Computed values

Calculations on TaMg2LuO6 in R3, no. 146 with HSE yield an average volume per atom of 11.5 Å³/atom. With r²SCAN, we obtain for RhRuSi in Pnma, no. 62 an average volume per atom of 13.0 Å³/atom. Experimentally, PdLi2F6 (P21/c) has a volume of 10.73 Å³/atom (diffraction). With r²SCAN, we obtain for PdLi2F6 in P4_2/mnm, no. 136 an average volume per atom of 10.7 Å³/atom. In experiments on TaTl3S4 (I-43m), the volume is 28.20 Å³/atom (diffraction). With GGA-PBE, we obtain for TaTl3S4 in I-43m, no. 217 an average volume per atom of 30.1 Å³/atom. With GGA-PBE, we obtain for ReVB2 in I4_1md, no. 109 an average volume per atom of 9.5 Å³/atom. Experiment gives UNBr (P4/nmm) a volume of 20.61 Å³/atom (diffraction). Calculations on UNBr in P4/nmm with HSE06+D3 yield an average volume per atom of 18.7 Å³/atom. Calculations on Au4PdY in R3m, no. 160 with r²SCAN yield an average volume per atom of 18.9 Å³/atom. With r²SCAN, we obtain for Ir4Ba7 in I-43m, no. 217 an average volume per atom of 35.0 Å³/atom. Calculations on Be2PrSi2 in I4/mmm, no. 139 with GGA-PBE yield an average volume per atom of 15.8 Å³/atom. With r²SCAN, we obtain for Mn2Os in I4/mmm an average volume per atom of 13.7 Å³/atom. With r²SCAN, we obtain for BaNiSn3 in I4mm an average volume per atom of 25.6 Å³/atom. In the lab, AlBaGeH (P3m1) shows a volume of 21.32 Å³/atom (300 K, diffraction). With r²SCAN, we obtain for AlBaGeH in P3m1, no. 156 an average volume per atom of 21.5 Å³/atom.